Calculated properties

DFT-r2SCAN run on CsHg2 (Imma) finished: average volume per atom = 38.3 A^3/atom
DFT-r2SCAN run on tetragonal NbGaSr₂O₆ (No. 87) (remark: without LO-TO splitting) finished: highest phonon wavenumber at q = 0 (without LO–TO splitting) = 835 cm-1
DFT-r2SCAN run on tetragonal Tc₂Ti (No. 139) finished: heat of formation = -0.40 eV per atom
DFT-r2SCAN run on cubic ZnMgC (No. 216) finished: CBM effective mass = 0.11 m₀
DFT-PBEsol run on tetragonal Al₂GaZnLi₄ (No. 115) finished: ρ(300 K) = 7.6 uOhm cm
DFT-r2SCAN run on orthorhombic Na₂BeN₄ (No. 41) finished: ε∞ = 3.17, min. optical phonon freq. = 50 cm-1, highest zone-centre vibrational frequency including the LO shift = 2170 cm-1, inverse effective dielectric constant (1/ε∞ − 1/ε_0) = 0.186
DFT-r2SCAN run on rhombohedral AuSb₈Te (No. 166) finished: heat of formation = 0.03 eV per atom
DFT-r2SCAN run on tetragonal NiLaGeH (No. 129) finished: net magnetization = 0.00 μB/atom
the Bethe-Salpeter equation (on r2SCAN's bands) run on tetragonal RbCsCl₂ (No. 123) finished: BSE binding energy of the lowest singlet exciton = 0.942 eV, energy of the first bright exciton relative to the lowest singlet exciton = 0.000 meV, splitting between the lowest singlet and the first non-dark singlet = 0.000 meV, total oscillator strength of the first bright excitonic transition = 3.69 per nm³, polarization-maximized oscillator strength of the lowest bright excitonic transition = 5.5 per nm³, exciton singlet–triplet splitting = 146.0 meV
DFT-PBEsol run on Ho2MgTiO6 (P21/c) finished: heat of formation = -3.35 eV per atom
r2SCAN with spin-orbit coupling run on tetragonal PbSrS₂ (No. 123) finished: r²SCAN spin-splitting energy ΔE at the VBM = 0.000 meV, αR (VBM, r2SCAN) = 0.00 eV Å, r2SCAN spin splitting at the conduction band minimum = 0.000 meV, αR (CBM, r2SCAN) = 0.00 eV Å, valence-band-edge valley splitting calculated with r²SCAN = 0.000 meV
DFT-PBEsol run on NaCl-type ScO finished: ρ(300 K) = 23.4 uOhm cm
DFT-r2SCAN run on IrO3 (Cmcm) finished: optical transmission window width above the lowest-energy plasmon = 0.00 eV, hyperbolic bandwidth = 1.48 eV, chroma C* = 7, L* colour parameter = 69, a* = 4, CIELAB yellow-blue coordinate b* = -6
HSE06 with spin-orbit coupling run on monoclinic Hg₂AgTe₂I (No. 8) finished: bandgap calculated using HSE06 with SOC = 0.41 eV, spin-orbit split-off energy ΔSO (HSE06) = 0.767 eV, HSE06 spin-splitting energy ΔE at the VBM = 12 meV, VBM Rashba splitting coefficient calculated with HSE06 = 0.90 eV Å, HSE06 Rashba fraction of the VBM spin texture = 57 %, single-axis spin fraction at the valence band edge in HSE06 = 97 %
DFT-r2SCAN run on monoclinic W₄Rb₂O₁₃ (No. 3) finished: mass density = 6.29 g/cc, signed distance to the hull of all other phases (positive above) = 16 meV atom⁻¹, cohesive energy per atom = 6.06 eV per atom
DFT-r2SCAN run on hexagonal SnRbSb (No. 186) finished: m*e along the lightest axis = 0.11 m₀, m*e along the heaviest axis = 0.16 m₀, conduction-band density of states effective mass = 0.115 m₀, interband spacing to the next-higher band at the electron band edge = 0.53 eV, mh* along the lightest direction = 0.146 m₀, maximum eigenvalue of the hole effective-mass tensor = 0.883 m₀
DFT-r2SCAN run on tetragonal ZrSiAs (No. 129) finished: heat of formation = -0.82 eV per atom
DFT-r2SCAN run on orthorhombic SnCsI₃ (No. 47) finished: mass density = 4.46 g/cc, signed distance to the hull of all other phases (positive above) = 57 meV atom⁻¹, cohesive energy per atom = 2.55 eV per atom
DFT-HSE06 run on cubic Sn₂BaS₅ (No. 227) finished: calculated band gap = 2.89 eV [measured: Sn2BaS5 (orthorhombic): band gap 2.35 eV (single crystal, approximate value)]
DFT-PBE run on orthorhombic Re₂VB₄ (No. 71) finished: mass density = 12.05 g/cc, signed distance to the hull of all other phases (positive above) = 134 meV atom⁻¹, cohesive energy per atom = 6.98 eV per atom, density of states at the Fermi level = 0.40 per eV per atom
r2SCAN+rVV10 run on rhombohedral LaF₃ (No. 167) finished: average volume per atom = 13.8 A^3/atom [measured: LaF3 (P-3c1): volume 13.69 Å³/atom (diffraction)]
r2SCAN+rVV10 run on monoclinic PdCsBr₃ (No. 12) finished: average volume per atom = 35.1 A^3/atom
DFT-HSE06 run on chalcopyrite ZnGeN₂ finished: average volume per atom = 11.3 A^3/atom [measured: ZnGeN2 (Pna21): volume 11.40 Å³/atom (diffraction)]
DFT-r2SCAN run on SrB2O4 (R-3) finished: ε∞ = 2.48
r2SCAN+rVV10, from the Fermi surface run on KBaGe6 (P-6m2) finished: average unscreened plasma frequency = 5.70 eV
DFT-r2SCAN run on monoclinic RuBiTe (No. 14) (remark: without LO-TO splitting) finished: highest phonon wavenumber at q = 0 (without LO–TO splitting) = 244 cm-1
DFT-r2SCAN run on BaCdIn2Pb (I4mm) finished: net magnetization = 0.00 μB/atom
DFT-r2SCAN run on tetragonal MnLiSb (No. 129) finished: mass density = 4.84 g/cc, signed distance to the hull of all other phases (positive above) = -77 meV atom⁻¹, cohesive energy per atom = 2.97 eV per atom
HSE06 with spin-orbit coupling run on tetragonal PbTl₄Te₃ (No. 140) finished: HSE06+SOC band gap = 0.10 eV, E_inv (HSE06, negative for inverted bands) = 0.88 eV, topological bandgap Eg,topo (HSE06) = 0.00 eV
DFT-r2SCAN run on antiperovskite RhMn₃N finished: signed spin polarisation of the current (majority +, minority −) = 0.0 %, minimum plasma frequency over all directions = 3.30 eV, ωp (maximum over directions) = 3.30 eV, ρλ product = 17.4 10⁻¹⁶ Ω m², ρλ figure of merit along the optimum axis = 17.4 10⁻¹⁶ Ω m², (ρλ)_max (worst axis) = 17.4 10⁻¹⁶ Ω m²
DFT-HSE06 run on Tl2ThCl6 (P-3m1) finished: calculated band gap = 5.31 eV
DFT-PBEsol run on SnV₂C MAX phase finished: average volume per atom = 13.2 A^3/atom